Calculated properties

Within r2SCAN+rVV10, the (110) surface of BN in F-43m (3.8 Å film) is found to have an ionization potential of 6.48 eV. Within LDA, 2H-indium monoarsenide (11-20) (10.7 Å slab) is found to have an ionization potential of 5.13 eV. As measured, InAs (F-43m) has an ionisation energy of 5.3 eV (photoemission threshold). Within PBEsol+D3(BJ), orthorhombic perovskite magnesium metagermanate (1 0 0) (7.7 Å slab) is found to have an ionization potential of 6.43 eV. Within GGA-PBEsol, the (010) surface of marcasite-type OsP2 in Pnnm (14.7 Å film) is found to have an ionization potential of 5.44 eV. The (010) surface of monoclinic NaOH in P21/m (8.4 Å film) was studied in PBE+D3(BJ), where its ionization potential equals 4.24 eV. A 2D sheet of HfZrSe4 was studied in HSE03, where its ionization potential equals 6.06 eV. A 2D sheet of Sb2Ge3O9 in P63/m, no. 176 (1L nanosheet) was studied in r2SCAN+rVV10, where its ionization potential equals 6.66 eV. Within HSE, a (001) film of CsCl (about 14 Å thick) is found to have an ionization potential of 6.74 eV. The (100) surface of orthorhombic ZnGeN2 in Pna21 (13.6 Å film) was studied in HSE06@PBE, where its ionization potential equals 6.44 eV. Within optB88-vdW, a (0001)-oriented surface of tin(IV) oxide (SnO2) in P3221, no. 154 (8.5 Å slab) is found to have an ionization potential of 7.05 eV. When SnO2 (rutile, P42/mnm) is measured, the ionisation energy is 8.5 eV. alpha-potassium acid fluoride (1 0 0) in I4/mcm, no. 140 (5.5 Å slab) was studied in LDA, where its ionization potential equals 8.93 eV. A 2D sheet of Ga3Te2S was studied in GGA-PBEsol, where its ionization potential equals 5.24 eV.